Simulation summary

Formula, Symmetry, measured, Functional, Remark, Volume [Å³/atom]
lanthanum yttrium scandium antimonide LaYSc₂Sb₂, "Imma, No. 74", -, GGA-PBEsol, -, 26
CrFe2I6, C2/m, -, rVV10, -, 32
manganese cobalt selenide MnCo₃Se₄, "P4̄3m, No. 215", -, r2SCAN meta-GGA, doubtful, 22
Nb2Cr3Mo, R-3m, -, r2SCAN meta-GGA, -, 15
barium zinc oxysulfide, "P3m1, No. 156", "BaZnOS (Cmcm): volume 19.47 Å³/atom (240 K, diffraction)", GGA-PBEsol, -, 21
intermetallic YAu₂Al, "Fm3̄m, No. 225", -, GGA-PBEsol, -, 19
A15 Mo3Pt, Pm-3n, volume 15.50 Å³/atom (diffraction), r²SCAN+rVV10, -, 15
KCsO₂Cl, "Cm, No. 8", -, HSE06 hybrid DFT, -, 28